First-principles data

Q: What does r2SCAN+U+rVV10 give for Cu7O8 (C2/m)?
A: The highest magnetic moment on any atom is 0.62 Bohr magnetons, the magnetic polarization J is 0.00 T, the magnitude of the spin polarization at the Fermi level is 0.00 % and the energetic preference for ferromagnetism over the lowest-lying alternative ordering is -27.7 meV per magnetic atom.

Task: estimate the r2SCAN+U result for Ba7Cu4PdIr4O24 (Cmm2).
Answer: highest magnetic moment on any atom 1.04 Bohr magnetons, magnetic polarization J 0.00 T and energetic preference for ferromagnetism over the lowest-lying alternative ordering -22 meV per magnetic atom

Task: estimate the revTPSS result for W2Cr3Ga (P-3m1).
Answer: highest magnetic moment on any atom 1.23 Bohr magnetons, magnetic polarization J 0.42 T, magnitude of the spin polarization at the Fermi level 7 % and energetic preference for ferromagnetism over the lowest-lying alternative ordering 52 meV per magnetic atom

Task: estimate the r2SCAN+U result for Ba16V7MoF48 (P-1) (remark: the magnetic order is undecided).
Answer: highest magnetic moment on any atom 2.23 Bohr magnetons, magnetic polarization J 0.01 T and energetic preference for ferromagnetism over the lowest-lying alternative ordering 0.0 meV per magnetic atom

Task: estimate the DFT-r2SCAN result for Fe2NiPt (I4/mmm) (remark: the magnetic order is undecided).
Answer: highest magnetic moment on any atom 3.11 Bohr magnetons, magnetic polarization J 1.63 T and magnitude of the spin polarization at the Fermi level 54 %
In experiments on Fe0.5Pt0.25Ni0.25 (alloy, L1_0, P4/mmm), the saturation magnetisation is 1.659 T (film).

Task: estimate the DFT-r2SCAN result for Mn4Rh3Te4 (I-42m).
Answer: highest magnetic moment on any atom 4.14 Bohr magnetons, magnetic polarization J 0.89 T, magnitude of the spin polarization at the Fermi level 82 % and energetic preference for ferromagnetism over the lowest-lying alternative ordering 52 meV per magnetic atom

Task: estimate the DFT-r2SCAN result for MnGa3O6 (P-1).
Answer: highest magnetic moment on any atom 3.18 Bohr magnetons, magnetic polarization J 0.00 T and energetic preference for ferromagnetism over the lowest-lying alternative ordering -29 meV per magnetic atom

Q: What does r2SCAN+U+rVV10 give for FeAsO4 (P-1)?
A: The highest magnetic moment on any atom is 3.89 Bohr magnetons, the magnetic polarization J is 0.00 T and the energetic preference for ferromagnetism over the lowest-lying alternative ordering is -25 meV per magnetic atom.
In experiments on FeAsO4 (P21/c), the ordered moment is 4.01 μB (for Fe, 4.2 K, time-of-flight neutron powder diffraction).